Simulation summary

formula & space group & system & measured & method & remark & result \\
\hline
GaInO$_{6}$Sc$_{2}$ & No. 146 & -0.75% biaxial strain in the (0001) plane & - & GGA-PBE & - & electron effective mass 0.49 m₀ \\
As$_{2}$Br$_{2}$MnV & No. 6 & - & - & GGA-PBEsol & doubtful & density of electronic states g(E) within roughly 0.2 eV on either side of the Fermi level 0.421 states/eV per atom; spin polarisation near the Fermi level 7.75 % \\
HfO$_{5}$W & No. 107 & - & - & HSE06@PBE & - & calculated min. direct gap 3.272 eV \\
Ag$_{4}$Au$_{3}$In$_{5}$ & No. 156 & - & - & PBE+D3(BJ) & - & density of electronic states g(E) within roughly 0.4 eV on either side of the Fermi level 0.341 states/eV per atom \\
ordered GaP$_{0.5}$As$_{0.5}$ & No. 156 & P3m1 order with 33% unlike pairs & - & PET-OMat-S+D3(BJ) (machine-learned potential) & - & formation enthalpy -0.34 eV/atom \\
La2YLuO6 & Pm & - & - & GGA-PBE & - & length of lattice vector a 5.960 angstrom; b lattice parameter 3.784 angstrom; c lattice constant 6.652 angstrom; ρ$_{calc}$ 7.060 g/cm³; average distance from each atom to its closest neighbor 2.276 angstrom; cell angle beta (conventional cell) 90.73 degrees \\
N$_{3}$NbTa$_{2}$ & No. 156 & - & - & PET-OMat-S (machine-learned potential) & - & formation enthalpy -0.75 eV/atom \\
AlB$_{3}$N$_{2}$P$_{2}$ & No. 160 & at 9 GPa & - & GGA-PBE & - & calculated E$_{gap}$ 0.80 eV \\
γ′-Fe$_{2}$NNi$_{2}$ & - & - & - & r²SCAN & - & density of electronic states g(E) within roughly 0.2 eV on either side of the Fermi level 0.621 states/eV per atom; spin polarisation near the Fermi level -63.04 %; maximum spin magnetic moment on a single atom 2.541 Bohr magnetons \\
CoRhAl2 & Imm2 & on the lattice of CoNiAl2 & - & GGA-PBE & doubtful & density of electronic states g(E) within roughly 0.4 eV on either side of the Fermi level 0.350 states/eV per atom \\
O$_{3}$PbSn & No. 62 & on the lattice of PbZrO3 & unstrained O3PbSn (Fd-3m): band gap 2.8 eV (powder, UV-vis diffuse reflectance) & GGA-PBEsol & - & calculated E$_{gap}$ 1.37 eV \\
Pb2SiGe3 & Cm & - & - & DFT-LDA & - & mean atomic volume 26.1 A^3/atom \\
ordered Ga$_{0.5}$Al$_{0.5}$As & No. 156 & - & - & GGA-PBE & - & Hill-averaged shear modulus G$_{H}$ 39.59 GPa; Hill-averaged Young's modulus 98.71 GPa; elastic stiffness c11 123.9 GPa; elastic stiffness c12 42.60 GPa; elastic stiffness c13 27.94 GPa \\
C$_{2}$K$_{2}$Pt & No. 164 & +1% uniaxial strain along [11-20] & unstrained C2K2Pt (P-3m1): a = 5.123 Å (298 K, neutron powder diffraction) & r²SCAN & - & length of lattice vector a 5.127 angstrom; c lattice constant 5.197 angstrom; ρ$_{calc}$ 4.142 g/cm³; average distance from each atom to its closest neighbor 2.099 angstrom; shortest K–neighbor distance in the first coordination shell 2.999 angstrom; distance from potassium to the furthest atom in its first coordination sphere 3.025 angstrom \\
KNbO$_{3}$ & No. 221 & -2.4% uniaxial strain along [111] & - & rev-vdW-DF2 & doubtful & harmonic mean of the directional hole effective masses 1.487 m₀ \\
BiSbS3 & Cm & - & - & HSE06@PBE & - & calculated E$_{gap}$ 0.81 eV \\
tetragonal TlS & I4/mcm & - & - & DFT-LDA & without LO-TO splitting & top zone-centre optical mode 302 cm-1 \\
L10 CuNi & No. 123 & -1.6% biaxial strain in the (001) plane & - & GGA-PBEsol & - & length of lattice vector a 2.427 angstrom; c lattice constant 3.623 angstrom; ρ$_{calc}$ 9.510 g/cm³; average distance from each atom to its closest neighbor 2.427 angstrom; shortest Ni–neighbor distance in the first coordination shell 2.427 angstrom; distance from nickel to the furthest atom in its first coordination sphere 2.495 angstrom \\
Na$_{2}$NbO$_{6}$V & No. 225 & - & - & vdW-DF & doubtful & harmonic mean of the directional hole effective masses 1.594 m₀ \\
Rb2Cu2Cl3Br3 & Cm & on the lattice of Cs2Cu2Cl3Br3 & - & DFT-LDA & doubtful & magnetic moment 0.00 μB per atom \\
Al$_{6}$PdZn & No. 47 & - & - & GGA-PBEsol & - & mean atomic volume 15.4 A^3/atom \\
SnSi4 & C2 & - & - & PET-OMat-S (machine-learned potential) & - & mean atomic volume 23.0 A^3/atom \\
LaPdSn & P-62m & - & - & GGA-PBEsol & - & formation enthalpy -0.97 eV/atom \\
ordered W$_{0.25}$Mo$_{0.75}$Te$_{2}$ & No. 44 & +1% biaxial strain in the (010) plane & - & rev-vdW-DF2 & - & distance from tellurium to the furthest atom in its first coordination sphere 2.742 angstrom; perpendicular strain ε$_{⊥}$ along the (010) normal -0.508 % \\
Bi$_{2}$FeO$_{6}$Sc & No. 146 & -0.75% uniaxial strain along [0001] & - & optB88-vdW & not the ground state & maximum spin magnetic moment on a single atom 3.926 Bohr magnetons \\
ordered TaSi$_{0.5}$Ge$_{0.5}$ & No. 47 & - & - & GGA-PBE & - & mean atomic volume 16.5 A^3/atom \\
L12 AuCu$_{3}$ & No. 221 & on the lattice of Co3Au & unstrained AuCu3 (Pm-3m): C11 190.7 GPa (single crystal); unstrained AuCu3 (fcc, Fm-3m): Young's modulus 114.74 GPa (polycrystal); unstrained AuCu3 (fcc, Pm-3m): C12 138.3 GPa (single crystal, ordered) & GGA-PBEsol & - & density of electronic states g(E) within roughly 0.2 eV on either side of the Fermi level 0.272 states/eV per atom; ⟨v$_{F}$⟩ 8.639 10⁵ m/s; Hill-averaged shear modulus G$_{H}$ 71.66 GPa; Hill-averaged Young's modulus 194.7 GPa; elastic stiffness c11 283.2 GPa; elastic stiffness c12 201.9 GPa \\
Na$_{2}$O$_{4}$Os & No. 189 & -1.2% biaxial strain in the (0001) plane & - & GGA-PBE & - & E$_{strain}$ 1.653 meV per atom; average in-plane normal stress (+ tensile, − compressive) -1.449 GPa \\
GaBP2 & P3m1 & - & - & GGA-PBE & - & formation enthalpy -0.14 eV/atom \\
Cu$_{2}$LiNaS$_{2}$ & No. 71 & - & - & GGA-PBEsol & without LO-TO splitting & top zone-centre optical mode 427 cm-1 \\
AlCr$_{2}$N$_{3}$Ti$_{2}$ & No. 186 & -3% biaxial strain in the (0001) plane & - & GGA-PBE & - & perpendicular strain ε$_{⊥}$ along the (0001) normal 1.942 % \\
HfO$_{8}$SiSn$_{2}$ & No. 10 & - & - & PW91 & doubtful: it includes the strain energy of another functional's geometry & formation enthalpy -2.27 eV/atom \\